Calculations on trirutile Ta$_2$NiO$_6$ with r²SCAN yield a bulk modulus of 210 GPa.
With r²SCAN, we obtain for Ru$_5$Zr$_2$Si$_3$ (Cmc2$_1$) a volume of 14.8 Å³/atom.
Calculations on orthoferrite FeSmO$_3$ with r²SCAN yield a bulk modulus of 190 GPa. When FeSmO3 (Pnma) is measured, the bulk modulus is 183 GPa (orthorhombic perovskite, powder, synchrotron XRD in diamond anvil cell).
With r²SCAN, we obtain for As$_2$Se$_5$ (P2$_1$/c) a volume of 31.1 Å³/atom.
Calculations on CuRu$_6$Ta$_5$ (Immm) with PBEsol+DMFT at 600 K with a fixed double counting yield a magnetic ions' share of the states at the poorer edge of the gap by DMFT, taken as 0 if there is no gap or a wide band sets it of 0.00 %.
With HSE06, we obtain for V$_2$CrRbO$_7$ (P2/c) a calculated band gap of 3.07 eV.
Calculations on V$_4$SiTe$_4$Se$_4$ (F-43m) with HSE06 yield a calculated band gap of 0.00 eV.
Calculations on SnAl$_4$O$_7$ (Pmn2$_1$) with r²SCAN yield a shear modulus of 37 GPa and a Young's modulus of 91 GPa.